When Fe substituting for Zn (site 3 of 5) in MgZn5O6 (Cm) (20% Fe) is calculated with PBEsol (remark: doubtful: the moment doesn't fit the electron count, so bands are partly filled on this k-mesh), the total magnetization of the cell is 4.181 Bohr magnetons and the largest local spin magnetic moment μ_spin is 3.465 Bohr magnetons.
When SbVSe4 (P2/m) is calculated with PBE+D3(BJ) (remark: doubtful: the cell's symmetry or starting geometry may have kept it from a lower structure), the nearest-neighbor distance averaged over all atoms is 2.538 Å.
As measured, bulk Au0.5Pt0.5 (alloy) has a band gap of 0 eV (metallic, no gap). When the (112̄0) face of PtAu (P6̄m2) (4.2 Å film) is calculated with LDA, the calculated VBM–CBM gap is 0.0 eV.
We ran PBEsol on a B dopant on a C site (next to 4 Si) in Si₂C₃ (R3̄m) (16.7% B) (remark: doubtful) and found that its total magnetization of the cell is 0.201 Bohr magnetons and its largest local spin magnetic moment μ_spin is 0.070 Bohr magnetons.
We ran PET-OMat-S (machine-learned potential) on a neutral Mo-on-W antisite in WMoSi₂ (P6̄m2) (36-atom cell, from the pure elements) and found that its defect formation energy is -0.5 eV.
In experiments on WMoS4 (alloy, P63/mmc), the band gap is 1.4 eV (photoluminescence at ambient conditions). We ran r2SCAN+D3(BJ) on WMoS₄ (P6̄m2) and found that its calculated largest spacing between adjacent energy levels near the Fermi level is 0.981 eV and its calculated energy separation between the highest filled and lowest empty states is 0.981 eV.
We ran PBEsol on MgCd₂Zn₂CoO₆ (Cm) and found that its net magnetic moment μ is 0.3 μB/atom.
When a 2D sheet of WMoO₆ (Pm) (1 layer) is calculated with LDA (remark: doubtful), the ionization energy is 8.5 eV.
We ran RPBE on the (110) surface of BSb (F-43m) (3.7 Å film) and found that its CBM depth below vacuum is 3.9 eV.
We ran r2SCAN on Ti5VN6 (C2/m) and found that its cell volume per atom is 9 Å³/atom.
We ran PBE on the (11-20) surface of LaRu3SiSb (P-6m2) (11.5 Å film) and found that its density of states within about 0.2 eV of the Fermi energy is 0.824 states/eV per atom.
We ran PBEsol on the (100) face of BaSrO₄ (Pmn2₁) (5.1 Å film) and found that its surface formation energy is 0.4 J m⁻².
When the (100) surface of WMo (Cmmm) (9.4 Å film) is calculated with SevenNet-0 (machine-learned potential), the surface formation energy is 4.3 J m⁻².
We ran PBEsol on BaNi₂Al₉ (P6/mmm) and found that its formation energy is -0.4 eV per atom.
We ran HSE06@PBE on BiSbTe₃ (P1̄) and found that its calculated largest spacing between adjacent energy levels near the Fermi level is 0.480 eV and its calculated energy separation between the highest filled and lowest empty states is 0.480 eV.
When a neutral In vacancy (site 1 of 3) in In₃GaN₄ (P3m1) (32-atom cell, from the pure elements) is calculated with PBE (remark: doubtful), the defect formation energy is 5.9 eV.